DFT results

ErAsTe (space group Pnma) by r2SCAN -> hole effective mass along the a axis 0.22 m_0, effective mass of holes in the b direction 0.37 m_0, hole eff. mass (c direction) 0.99 m_0
Ni2As (space group Cmc21) by r2SCAN -> interband imaginary permittivity ε″ at 3 eV 9.8, interband imaginary permittivity ε″ at 5 eV 8.9
double perovskite Gd2MgTiO6 by r2SCAN -> T_N 5.4 K, molecular-field ordering temperature 7.6 K, θ_CW -6.8 K, width of the magnon spectrum 0.60 meV, maximum magnon velocity 0.19 km s⁻¹
Ca6AuIn2 intermetallic (space group P42/mnm, tetragonal) by r2SCAN -> shortest Ca–Au distance 3.07 Å, shortest Ca–In distance 3.29 Å
uranium neptunium phosphide (U3Np2P2) (space group C2/m, monoclinic) by r2SCAN -> avg. Bader vol. (U) 20.5 Å3, avg. Bader vol. (Np) 19.0 Å3, avg. Bader vol. (P) 19.3 Å3
cesium lanthanum niobium oxide (Cs3LaNb2O8) (space group P-3m1, trigonal) by r2SCAN + spin-orbit coupling -> valence-band spin splitting Δ_v 0.00 meV, VB spin-splitting coefficient α 0.00 eV Å, conduction-band spin splitting Δ_c 0.00 meV, coefficient α of the linear-in-k spin splitting in the conduction band 0.00 eV Å
calcium lanthanum indium nitride (Ca2La2In2N) (space group I41/amd, tetragonal) by r2SCAN -> enthalpy of formation -0.84 eV per atom
PdIrTe3 (space group Cmc21) by r2SCAN -> Te 5p orbital occupancy per atom 4.0, occupied Te 5p band center relative to the Fermi level -4.33 eV
Y4N2SeS2 (space group C2/m, monoclinic) by r2SCAN -> Pugh ratio (K/G) 1.78, longitudinal acoustic velocity 5.63 km s⁻¹, shear wave velocity 3.19 km s⁻¹, average sound velocity 3.54 km s⁻¹, characteristic Debye temperature Θ 377 K, minimal lattice thermal conductivity (k_min) 0.85 W/(m·K)
Pt3ZnAl2 (space group P4/mmm) by r2SCAN -> (ρλ)_max (worst transport axis) 13.7 ×10⁻¹⁶ Ω m²
barium ruthenium boride (BaRu2B2) (space group I4/mmm, tetragonal) by r2SCAN -> enthalpy of formation -0.36 eV per atom
ScNbRh2 intermetallic (space group P4/mmm, tetragonal) by r2SCAN -> interband imaginary permittivity ε″ at 0.5 eV 40, interband imaginary permittivity ε″ at 0.75 eV 34, interband imaginary permittivity ε″ at 1 eV 36, interband imaginary permittivity ε″ at 1.25 eV 35, interband imaginary permittivity ε″ at 1.5 eV 28, interband imaginary permittivity ε″ at 2 eV 23
barium gold zinc germanide (BaAuZnGe2) (space group I-4m2, tetragonal) by r2SCAN -> real part of the dielectric function at 633 nm 5.1, imaginary dielectric function ε_2(633 nm) 16
Ca11Au4Sn9 intermetallic (space group Cmmm, orthorhombic) by r2SCAN -> Ca 3d partial density of states at the Fermi level per eV per Ca atom 0.27, Au 5d partial density of states at the Fermi level per eV per Au atom 0.044, Sn 5s partial density of states at the Fermi level per eV per Sn atom 0.041, Sn 5p partial density of states at the Fermi level per eV per Sn atom 0.42
SrNb2O6 (strontium metaniobate) (space group Pbam, orthorhombic) by HSE06 -> calculated electronic band gap 4.12 eV; vs observed: SrNb2O6 (P21/c): band gap 4.18 eV (powder, UV-vis diffuse reflectance absorption edge)
TlCrGeCl6 (space group P312, trigonal) by r2SCAN+U+rVV10 shifted to the HSE06 gap -> long-wavelength refractive index 2.01, electronic contribution to the dielectric constant 4.03, refractive index n (λ = 589 nm) 2.10, birefringence in the long-wavelength limit 0.033, birefringence value (Δn) at λ = 589 nm 0.036, absorption threshold for vertical transitions at α = 1 μm⁻¹ 2.67 eV